PBE+D3(BJ) predicts that ordered In0.5Ga0.5S [P-6m2] (+1% (0001) biaxial strain) has a hole mass (harmonic mean over directions) of 0.320 m_e, an energy relative to the unstrained cell of 1.348 meV/atom and a mean in-plane stress, positive in tension of 1.049 GPa. Experimentally, NbP (I41md) has a highest zone-centre phonon of 389.2 cm⁻¹ (non-centrosymmetric body-centred tetragonal (NbAs type), single crystal, 300 K, polarized micro-Raman). optB88-vdW predicts that niobium phosphide [I4_1md] (remark: without LO-TO splitting) has a top optical phonon of 385 cm-1. LDA gives CdZnSn2O6 [R3] (-0.75% biaxial strain in the (10-10) plane) a volume of 12 Å³/atom. GGA-PBEsol gives half-Heusler yttrium platinum bismuthide (-4.5% (111) biaxial strain, out-of-plane dimension fixed) an energy relative to the unstrained cell of 81.63 meV/atom and a mean in-plane stress, positive in tension of -13.23 GPa. Experiment gives SrS (Fm-3m) a smallest direct gap of 4.83 eV (NaCl structure, 2 K, at X). LDA gives rock-salt strontium sulfide a computed smallest direct gap of 2.661 eV. r²SCAN gives ordered In0.5Al0.5Sb [P-4m2] (under uniaxial strain of +2.4% in the [001] direction, other dimensions fixed) a lowest optical phonon at the zone centre (negative if imaginary) of 55.97 cm⁻¹. HSE06@PBE gives an atomically thin sheet of BiSbTe3 (in-plane εxx = εyy = +1%) a computed smallest direct gap of 1.436 eV. GGA-PBE gives lanthanum yttrium oxide [P3m1] (remark: without LO-TO splitting) a top optical phonon of 479 cm-1.